DFT results

Li2BaMgAsPO8 (P3) by DFT (PBEsol) => a-axis lattice constant 5.118 Å, c 7.150 Å, crystal density 4.191 g/cm3, average nearest-neighbor distance ⟨d_NN⟩ 1.796 Å
Cu₃In₂GaSe₆ (copper indium gallium selenide) (P-4m2), -0.5% biaxial strain in the (001) plane by revPBE+D3(BJ) => energy difference ΔE with respect to the unstrained lattice 0.244 meV atom⁻¹, avg. in-plane stress (+ = tension) -0.334 GPa
hexagonal CdTe by DFT (PBEsol) => mean atomic volume 33.9 Å3/atom [observed: CdTe (F-43m): volume 34.01 Å³/atom (diffraction)]
ordered CeSn₀.₅Si₀.₅O₄ (I-4m2), +2% biaxial strain in the (110) plane by DFT (PBE) => lattice strain Δd/d_0 of the (110) planes -2.716 %
Cs2AgCoF6 (Fm-3m) by DFT (PBEsol) => average DOS within approximately ±0.2 eV of the Fermi level 0.972 states/eV per atom, spin polarization around the Fermi energy -70.36 %, largest atomic spin magnetic moment 2.805 μB
Co-Ni compound CoNi (P4/mmm) by DFT (PBEsol) => mean atomic volume 10.4 Å3/atom
BiSbGa₂Te₆, free-standing 2D crystal, +3% biaxial strain in its plane by GLLB-SC => electron effective mass 0.23 mₑ
Al₃NbC₄ (aluminum niobium carbide) (Cmmm) by DFT (PBE) => average DOS within approximately ±0.2 eV of the Fermi level 0.523 states/eV per atom